Computed values

* trigonal Mg₂CdO₃ (space group P3̄m1, #164), P = 6 GPa: r²SCAN frequency of the lowest Γ-point optical mode (negative values denote imaginary frequencies) 141.6 cm^-1, directionally averaged lattice thermal conductivity κL at room temperature 14.06 W m-1 K-1, lattice thermal conductivity κ⊥ (normal to c) at room temperature 15.43 W m-1 K-1, lattice thermal conductivity (κxx + κyy + κzz)/3 at room temperature with one isotope per element 14.68 W m-1 K-1
* tetragonal TaNb₃ (space group P4/nmm, #129): SevenNet-0 (machine-learned potential) cell volume per atom 18.3 Å3/atom
* orthorhombic AgInSn (space group Amm2, #38): SCAN+rVV10 (remark: doubtful: it includes the strain energy of another functional's geometry) E_form 0.03 eV per atom
* tetragonal MgHgGe₂As₄ (space group I4̄, #82), -2.4% axial strain in the [001] direction: HSE cell volume per atom 24.8 Å3/atom
* VAu4 (space group I4/mmm), -3% biaxial strain in the (001) plane: r²SCAN frequency of the lowest Γ-point optical mode (negative values denote imaginary frequencies) 28.05 cm^-1
* rhombohedral CdZr₂N (space group R3̄m, #166): GGA-PBEsol elastic constant C13 85.78 GPa, elastic constant C33 210.8 GPa, elastic constant C44 61.64 GPa, direction-averaged Drude plasma frequency 3.944 eV, in-plane Drude plasma frequency 4.126 eV, c-axis Drude plasma frequency 3.550 eV
* cubic La₃Al (space group Pm3̄m, #221): r²SCAN elastic constant C44 24.71 GPa, isotropic Poisson ratio (VRH) 0.276, longitudinal sound speed in the polycrystalline material 3.332 km/s, polycrystalline transverse sound velocity 1.854 km/s, θD from elastic constants 195.6 K [observed: Debye temperature = 160 K (single crystal, calorimetric, T^3 term of the low-temperature heat capacity in 5 T)]
* tetragonal silver mercuric iodide (Ag₂HgI₄) (space group P4̄2m, #111): r2SCAN+D3(BJ)-ATM frequency of the lowest Γ-point optical mode (negative values denote imaginary frequencies) 21.59 cm^-1, ε∞ (isotropic average) 5.111, static refractive index n(0) averaged over directions 2.261